Simulation summary

HSEsol+SOC gives the (11-20) facet of SrNiH₆ [No. 166] (7.0 Å thick) a calculated direct band gap of 2.821 eV.
r²SCAN+D3(BJ) gives Ir2CuZn3 [P2/m] a mean atomic volume of 13.0 Å³ per atom.
LDA gives ordered MoSe₁.₅Te₀.₅ [No. 6] a DOS near EF (about ±0.2 eV) of 0.266 states/eV per atom.
HISS predicts that the (11-20) surface of InMnVF6 [P312] (5.5 Å film) has a CBM depth below vacuum of 2.24 eV.
SCAN+rVV10 predicts that a germanium-on-indium substitution in YScInN₃ [No. 59] (substituted fraction x = 1/8) has a calculated maximum gap around the Fermi energy of 1.118 eV and a calculated highest occupied to lowest unoccupied eigenvalue gap of 0.000 eV.
PET-OMAD-S (machine-learned potential) predicts that ordered Li₂SiSe₂.₅S₀.₅ [No. 8] has a bulk modulus K of 32 GPa.
r²SCAN+D3(BJ) gives Ag₄BC₂₃F₂₀ [No. 44] a cell parameter a of 9.913 Å, a cell parameter along the b axis of 11.02 Å and a lattice parameter c of 11.34 Å.
r²SCAN+SOC gives the (1 1 0) facet of WAl [No. 129] (11.5 Å thick) a calculated bandgap of 0.00 eV.
r²SCAN gives the (11-20) surface of Y2InP [R-3m] (7.7 Å film) a DOS near EF (about ±0.2 eV) of 0.598 states/eV per atom.
r²SCAN predicts that the (0 1 0) facet of orthorhombic copper germanium selenide [No. 44] (11.7 Å thick) has an avg. NN distance rNN of 2.348 Å, a separation of the film's two opposite outermost atomic planes of 9.975 Å and a shortest interatomic distance d_min of 2.323 Å.
PBEsol+DMFT predicts that the (11-20) facet of RhCo₃Pt [No. 160] (3.9 Å thick) has a calculated bandgap of 0.00 eV.
In experiments on Ag2In2GeSe6 (Cc), the band gap is 1.62 eV (100 K, optical absorption edge). PBEsol gives Ag₂In₂GeSe₆ [No. 9] a calculated maximum gap around the Fermi energy of 0.274 eV and a calculated highest occupied to lowest unoccupied eigenvalue gap of 0.274 eV.